First-principles data

Compound; Symmetry; System; Method; Volume per atom [Å³/atom]; lab value
zinc-blende InAs; F-43m; -0.75% uniaxial strain along [111]; GFN1-xTB (tight binding); 28.1; unstrained InAs (F-43m): volume 27.79 Å³/atom (diffraction)
ordered Ga0.5Al0.5P0.5Sb0.5; #25; -; PET-OMAD-S (machine-learned potential); 24.2; -
CoCu; #166; -; MEAM (force field); 11.6; -
W2As3; #12; -; PBEsol; 17.1; -
Ni3Sn2Bi2; #8; under uniaxial strain of +3% in the [100] direction; PBE; 20.7; -
ordered Sc0.8In0.2N; #166; -; PBE; 11.8; -
BiSbSe4; #65; -; MACE-MPA-0 (machine-learned potential); 30.9; -
YSc2In2N5; R-3m; +0.8% biaxial strain in the (0001) plane; PET-OMAD-S (machine-learned potential); 12.5; -
ordered AlP0.25As0.5Sb0.25; #25; -; GFN1-xTB (tight binding); 22.3; -
Ga2BP3; #44; P = 20 GPa; PBEsol; 14.6; -
ordered Mg0.25Cd0.5Zn0.25S; #156; -; PBEsol; 22.8; -
RbLaTa2O7; #123; -; PBEsol; 15.2; -
rock-salt RbCl; Fm-3m; -; SCAN; 35.4; volume 35.60 Å³/atom (diffraction)
LaBiFe2O6; #155; P = 2.5 GPa; SevenNet-l3i5 (machine-learned potential); 11.9; -
ordered Sc0.75In0.25N; #12; -; r2SCAN; 11.7; -
delta-TiH2; -; -; BLYP; 7.5; volume 7.42 Å³/atom (diffraction)
ordered Ga1.5Al0.5NP; #156; under biaxial strain of +1% in the (11-20) plane; PBEsol; 15.6; -
MgSiO3; #12; under biaxial strain of -1.5% in the (100) plane; MACE-MPA-0 (machine-learned potential); 10.3; unstrained MgSiO3 (Pbca): volume 10.41 Å³/atom (diffraction)
CaV2O6; C2/m; -; CHGNet 0.3.0 (machine-learned potential); 16.0; -
In2S; #224; -; WC; 43.3; -
ordered Cd0.2Hg0.2Zn0.6Te; #8; -; PBEsol; 30.4; -
HgBe2SeTe2; I-4m2; -; PET-OMAD-S (machine-learned potential); 23.9; -
HfTi3NbN5; #160; -; SevenNet-0 (machine-learned potential); 10.3; -
Al3B3N4P2; Cm; -; vdW-DF-C09; 11.9; -
CsLuSn2O6; #38; P = 1.5 GPa; r2SCAN; 13.7; -
Bi2S3; #166; under uniaxial strain of +1% in the [11-20] direction; PBE+D3(BJ); 25.5; unstrained Bi2S3 (Pnma): volume 25.11 Å³/atom (diffraction)
InBi; #225; -; PBE; 31.9; InBi (P4/nmm): volume 29.88 Å³/atom (diffraction)
LaNbO4; #115; -; r2SCAN; 12.6; LaNbO4 (C2/c): volume 13.95 Å³/atom (diffraction)
CdCl2; R-3m; -; PBE+D3; 25.4; volume 24.94 Å³/atom (diffraction)
Ga2PAs; P3m1; +4.5% biaxial strain in the (0001) plane; PET-MAD-S 1.6 (machine-learned potential); 23.1; -
ordered In0.75Ga0.25S; #156; -; PET-OMat-S+D3(BJ) (machine-learned potential); 24.9; -
ordered Ga0.5Al0.5; #12; under biaxial strain of +3% in the (001) plane; PBEsol; 17.5; -